DFT results

crystal & symmetry & system & measured & method & bulk modulus B [GPa] \\
\hline
c-boron nitride & - & - & bulk modulus = 369 GPa (cubic) & PET-OMat, Reuss's bound at 300 K, on a structure that the potential relaxed and DFT didn't & 356 \\
PdH (palladium monohydride) & Fm-3m & - & bulk modulus = 130 GPa (298 K, DAC XRD compression) & AM05 & 204 \\
PbAlO4B & Pnma & - & - & r2SCAN+D4 & 91 \\
CsCl-type ruthenium monoaluminide & - & - & bulk modulus = 208 GPa (polycrystal, experimental column of Table 8) & PBE+D3 & 221 \\
khatyrkite (copper dialuminide) & - & on the r2SCAN structure & bulk modulus = 113.4 GPa (4.2 K, ultrasonic pulse-echo) & RPA & 96 \\
ErVO4 & I41/amd & - & bulk modulus = 134 GPa (single crystal, single-crystal XRD in helium) & PBE+D3 & 141 \\
TiN (titanium mononitride) & - & - & bulk modulus = 288 GPa (rock salt (B1)) & r2SCAN0 & 324 \\
Li2B4O7 & I41cd & - & - & optB86b-vdW, Reuss's bound, as under hydrostatic pressure & 39 \\
chalcopyrite AgGaS2 & I-42d & - & bulk modulus = 60 GPa (isothermal, static compression) & r2SCAN0 & 70 \\
cubic BAs & F-43m & - & bulk modulus = 148 GPa (zinc blende) & revTPSS & 140 \\
AlNb4C3 MAX phase & - & - & - & r2SCAN0 & 243 \\
eulytite (bismuth orthosilicate) & - & - & - & r2SCAN+D3 & 71 \\
Ag & Fm-3m & - & bulk modulus = 100.7 GPa (300 K) & optB88-vdW & 97 \\
spinel-type zinc potassium cyanide & - & - & - & vdW-DF3-opt2 & 20 \\
B2 MgY & - & - & bulk modulus = 42 GPa (Voigt average from measured stiffnesses) & optB86b-vdW & 42 \\
zinc-blende mercuric selenide & F-43m & - & bulk modulus = 48.3 GPa & rVV10 & 44 \\